{"formula": "B27-TiB", "observed": "formation enthalpy = -160.2 kJ/mol (orthorhombic, 298 K)", "xc": "vdW-DF3-opt2", "formation energy from the elements [eV atom⁻¹]": -0.86}
{"formula": "C1b MnPtSn", "xc": "r²SCAN", "formation energy from the elements [eV atom⁻¹]": -0.55}
{"formula": "CdI2-type CoBr2", "observed": "CoBr2 (P-3m1): band gap = 3.0 eV (film, 1 layer, scanning tunnelling spectroscopy)", "xc": "r2SCAN0", "theoretical minimum direct band gap [eV]": 5.02}
{"formula": "Na2MnGe2Se6", "sg": "No. 140", "observed": "a = 7.772, c = 19.077 Å (153 K, diffraction)", "xc": "BEEF-vdW", "lattice constant a [Å]": 7.985, "cell parameter along the c axis [Å]": 19.395}
{"formula": "NaInO2 (sodium indium oxide)", "sg": "No. 166", "observed": "a = 3.235, c = 16.35 Å (CsCl2I type)", "xc": "revTPSS", "lattice constant a [Å]": 3.251, "cell parameter along the c axis [Å]": 16.484}
{"formula": "NaCl-type YS", "observed": "volume = 20.65 Å³/atom (diffraction)", "xc": "PBE", "volume per atom [Å³ per atom]": 21.1}
{"formula": "skutterudite LaRu4P12", "xc": "vdW-DF2", "formation energy from the elements [eV atom⁻¹]": -0.52}
{"formula": "CsLu7S11 (cesium lutetium sulfide)", "sg": "No. 64", "observed": "volume = 25.13 Å³/atom (293 K, diffraction)", "xc": "SCAN", "volume per atom [Å³ per atom]": 24.9}
{"formula": "α-AgGaO2", "sg": "R-3m", "observed": "AgGaO2 (Pna21): volume = 13.59 Å³/atom (293 K, diffraction)", "xc": "vdW-DF-cx", "volume per atom [Å³ per atom]": 12.0}
{"formula": "delafossite AgInO2", "observed": "smallest direct gap = 3.0 eV (3-layer polytype, powder, diffuse reflectance)", "xc": "r²SCAN", "theoretical minimum direct band gap [eV]": 1.51}
{"formula": "wurtzite AlN", "sg": "P63mc", "case": "on the r2SCAN structure", "observed": "band gap = 6.0 eV (wurtzite, 300 K)", "xc": "G0W0 from r2SCAN", "theoretical band gap [eV]": 6.36}
{"formula": "rutile MnF2", "sg": "P42/mnm", "observed": "ordered moment = 4.98 μB (rutile, for Mn, extrapolated to 0 K)", "xc": "PBE", "spin magnetic moment of Mn [μB]": 4.18}
{"formula": "PbBrF", "sg": "P4/nmm", "xc": "r2SCANh", "theoretical minimum direct band gap [eV]": 3.56}
{"formula": "MnGeAs2", "sg": "No. 122", "xc": "MS2", "remark": "in its own antiferromagnetic order", "net magnetization [μ_B/atom]": 0.00}
{"formula": "Nb5Si3 (niobium silicide)", "sg": "No. 140", "observed": "formation enthalpy = -486 kJ/mol (298 K)", "xc": "PET-MAD (a learned potential that was trained on r2SCAN), at its own relaxed structure and not DFT's", "formation energy from the elements [eV atom⁻¹]": -0.74}
{"formula": "Yb", "sg": "No. 225", "observed": "a = 5.46 Å (fcc, 298 K)", "xc": "r²SCAN", "lattice constant a [Å]": 5.199}
{"formula": "hexagonal VB2", "observed": "Young's modulus = 510 GPa", "xc": "r2SCAN+rVV10", "rigidity modulus μ of the isotropic aggregate [GPa]": 259, "E_iso [GPa]": 604, "orientation-averaged Poisson's ratio": 0.164, "stiffness matrix element C11 [GPa]": 725, "stiffness matrix element C12 [GPa]": 124, "stiffness matrix element C13 [GPa]": 127}
{"formula": "Cs2Cd3Te4 (cesium cadmium telluride)", "sg": "No. 72", "observed": "a = 6.667, b = 13.01, c = 15.39 Å (diffraction, on the paper's own axes)", "xc": "revTPSS", "lattice constant a [Å]": 6.730, "b lattice parameter [Å]": 13.251, "cell parameter along the c axis [Å]": 15.667}
{"formula": "BaPd(IO3)4", "sg": "No. 1", "observed": "volume = 16.60 Å³/atom (293 K, diffraction)", "xc": "PBE", "volume per atom [Å³ per atom]": 18.2}
{"formula": "rutile SnO2", "sg": "P42/mnm", "observed": "formation enthalpy = -581 kJ/mol (tetragonal, 293 K)", "xc": "SCAN", "formation energy from the elements [eV atom⁻¹]": -1.82}
{"formula": "BaCuTeF", "sg": "P4/nmm", "observed": "a = 4.43, c = 9.371 Å (cell quoted from ICSD entry 245624)", "xc": "PBEsol", "lattice constant a [Å]": 4.360, "cell parameter along the c axis [Å]": 9.272}
{"formula": "Tm2ZnS4", "sg": "Pnma", "case": "on the r2SCAN structure", "observed": "band gap = 3.6 eV (olivine type)", "xc": "HSE06", "remark": "4f levels left out", "theoretical band gap [eV]": 3.34}
{"formula": "RhGe", "sg": "Pnma", "observed": "a = 5.704, b = 3.215, c = 6.504 Å (orthorhombic MnP-type, Pnma setting, single crystal X-ray diffraction, on the paper's own axes)", "xc": "rVV10", "lattice constant a [Å]": 5.743, "b lattice parameter [Å]": 3.432, "cell parameter along the c axis [Å]": 6.500}
{"formula": "orthorhombic Ca2Ge", "observed": "Ca2Ge (P63mc): volume = 31.39 Å³/atom (diffraction)", "xc": "r²SCAN", "volume per atom [Å³ per atom]": 27.7}